Simulation summary

crystal  symmetry  case  method  average volume per atom [Å³/atom]  experimental value
orthorhombic Ti6Nb2VZn3 intermetallic  Cmmm  -  SevenNet-l3i5 (machine-learned potential)  16.3  -
TiTaIn2  P4/mmm  -  HSE06  19.1  -
rhombohedral zirconium tungsten nitride ZrW2N3  R32  -  OFR2  10.7  -
Zr2Ta2SiGe  Imma  -  r²SCAN  18.4  -
hexagonal tungsten molybdenum selenide WMoSe4  P-6m2  -  rVV10  21.3  -
tetragonal titanium molybdenum nitride TiMoN  P4/nmm  -  BEEF-vdW  12.0  -
ScGe2NbO6  Amm2  -  PBEsol  13.4  -
tetragonal Sc5Co4Ni intermetallic  P4/mmm  +0.8% [100] uniaxial strain  PBEsol  14.7  -
BaCdIn3  I-4m2  +2% uniaxial strain along [100]  HSE06  30.0  -
tetragonal scandium indium aluminum nitride ScInAl2N4  P-4m2  +2.4% isotropic strain within the (100) plane  PBEsol  13.0  -
monoclinic Lu6In3PN2  C2/m  -  PET-OMat-S (machine-learned potential)  21.2  -
Ta4AuIn3  P4/mmm  -  vdW-DF2  20.6  -
monoclinic lanthanum molybdenum nitride LaMoN3  P2_1/m  -  r²SCAN  16.9  -
trigonal tantalum niobium sulfide TaNb5S6  P-31m  +1% isotropic strain within the (0001) plane  LDA  15.3  -
tetragonal Ag8In intermetallic  I4/mmm  -  mBEEF  17.9  -
MoAs2  C2/m  started as C2/m  PBEsol  16.6  MoAs2 (C2): volume = 16.77 Å³/atom (diffraction)
rhombohedral lanthanum platinum telluride La2PtTe  R-3m  -  HSE03  31.1  -
CdZn3SeTe3  R3m  -  WC  28.7  -
orthorhombic H2HgNCl  Pmma  +1% [010] uniaxial strain  HSE06+D3  15.2  -
tetragonal PdPtAl4 intermetallic  P4/mmm  -  r2SCAN+rVV10  17.0  -
tetragonal titanium rhodium bismuth arsenide Ti2Rh2BiAs  P-4m2  -  optB86b-vdW  18.5  -
tetragonal calcium ruthenium cobalt arsenide CaRuCoAs2  I-4m2  -  r²SCAN  17.7  -
Sr3Sc2O5S  P4/mmm  -  r2SCAN+D3(BJ)-ATM  16.1  -
TiPtGe  P63/mmc  -  PBEsol  15.1  -